compound & space group & system & measured & functional & remark & highest-frequency Γ mode without LO–TO splitting [cm⁻¹] \\
\hline
Mg5ZnO6 & P-6m2 & at 4 GPa & - & PBEsol & without LO-TO splitting & 635 \\
In4GaAs3Sb2 & R3m & - & - & optB88-vdW & without LO-TO splitting & 207 \\
In1 N3 Sc2 & #71 & under 10 GPa pressure & - & PET-OMat-S (machine-learned potential) & without LO-TO splitting & 566 \\
ZnPb2Se3 & P-3m1 & - & - & HSE06 & without LO-TO splitting & 165 \\
Zr3RuCd2 & P4/mmm & - & - & r²SCAN & without LO-TO splitting & 216 \\
As1 Ga5 N2 P1 Sb1 & #8 & - & - & PET-MAD-S 1.6 (machine-learned potential) & without LO-TO splitting & 549 \\
Cr3 Hf2 Mn1 & #166 & +1.2% uniaxial strain parallel to [11$\bar{2}$0] & - & HSE06 & without LO-TO splitting & 350 \\
Cu5 Sc1 & #216 & - & - & PET-OMat-S (machine-learned potential) & without LO-TO splitting & 342 \\
Ga2TaNbO8 & Cmmm & - & - & r²SCAN & without LO-TO splitting & 831 \\
ordered In$_{0.25}$Al$_{0.75}$P$_{0.5}$As$_{0.5}$ & #160 & (0001) biaxial strain, ε = -1% & - & r²SCAN & without LO-TO splitting & 458 \\
MnP-type NiSi & Pnma & +2% biaxial strain in the (100) plane, other dimensions held & NiSi (Pnma): highest zone-centre phonon 398 cm⁻¹ (film, Raman scattering at room temperature) & GFN1-xTB (tight binding) & doubtful: it relaxed to a cell whose proportions differ from the given one's by over 8%; without LO-TO splitting & 278 \\
Pb1 S6 Se1 Zn6 & #160 & - & - & r²SCAN & without LO-TO splitting & 347 \\
Mg2 Pb2 S5 Sn1 & #160 & - & - & PET-OMat-S+D3(BJ) (machine-learned potential) & without LO-TO splitting & 327 \\
monoclinic hafnium molybdate & #15 & - & - & PBEsol & without LO-TO splitting & 1004 \\
As5 B1 Ga4 & #119 & -2% uniaxial strain parallel to [100] & - & PBEsol & without LO-TO splitting & 572 \\
strontium peroxide & #71 & - & SrO2 (I4/mmm): highest zone-centre phonon 865 cm⁻¹ (powder, Raman) & vdW-DF2 & without LO-TO splitting & 757 \\